Within PBE+D3(BJ), hafnium platinum sulfide (HfPtS₄) (P2/m) (-1.5% strain applied along the [100] axis) is found to have a computed energy gap of 0.62 eV.

Within DFT-PBE, In2B2N3As (Cm) (at 7.5 GPa) is found to have a computed energy gap of 0.00 eV.

Co₆ZnGeC₂ (P4/mmm) (biaxially strained by +0.8% in the (001) plane) was studied in DFT-r2SCAN, where its computed energy gap equals 0.00 eV.

zirconium mercury nitride (Zr₂HgN₂) (P4mm) was studied in DFT-PBE, where its computed energy gap equals 0.00 eV.

barium strontium titanium oxide (BaSrTi₂O₆) (Amm2) was studied in DFT-HSE06, where its computed energy gap equals 3.52 eV. Experimentally, Ba0.5Sr0.5TiO3 (alloy, Pm-3m) has an optical gap of 3.2 eV (film, spin-coated at 8000 rpm on Si(100), annealed 850 C, reflectance Tauc plot).

Within DFT-r2SCAN, Sr2In2SnPb (P3m1) (on the lattice of Sr2In2GaPb) is found to have a computed energy gap of 0.00 eV.

Within DFT-HSE06, barium titanium vanadium oxide (BaTiV₂O₈) (I4̄m2) is found to have a computed energy gap of 2.90 eV.

Within PW91, chromium niobium nitride (CrNbN₂) (P6̄m2) (magnetic ordering: ferromagnetic) is found to have a computed energy gap of 0.00 eV.

K₂SbNbO₆ (P4/mmm) was studied in PW91, where its computed energy gap equals 0.33 eV.

yttrium indium aluminum nitride (YInAl₂N₄) (Pmmm) was studied in HSE03, where its computed energy gap equals 1.87 eV.

1T-HfS₂ (P3̄m1) (biaxially strained by -1% in the (0001) plane) was studied in GW (G0W0 from PBE), where its computed energy gap equals 1.73 eV. Experiment gives unstrained HfS2 (CdI2-type layered hexagonal, P-3m1) a band gap of 2.01 eV (single crystal, 300 K, optical absorption).

Within GW (G0W0 from PBE), BeBrCl (Pbam) (-3% strain applied along the [001] axis) is found to have a computed energy gap of 8.18 eV.

intermetallic Ni₃Sn₄ (C2/m) (+1.5% biaxial (001) strain at constant perpendicular cell length) was studied in DFT-PBE, where its computed energy gap equals 0.00 eV. When unstrained Ni3Sn4 (C2/m) is measured, the band gap is 0 eV (metallic, no gap).

cubic SrTiO₃ (Pm3̄m) (+2% strain applied along the [001] axis) was studied in GW (G0W0 from PBEsol), where its computed energy gap equals 3.19 eV. Measurements on unstrained SrTiO3 (perovskite, Pm-3m) find a band gap of 3.27 eV.

ordered Hf₀.₅Zr₀.₅O₂ (P4̄m2) (-1.5% strain applied along the [001] axis) was studied in B3LYP, where its computed energy gap equals 6.09 eV.

Within GW (G0W0 from PBE), sodium arsenide (Na₃As) (P6₃/mmc) is found to have a computed energy gap of 0.67 eV.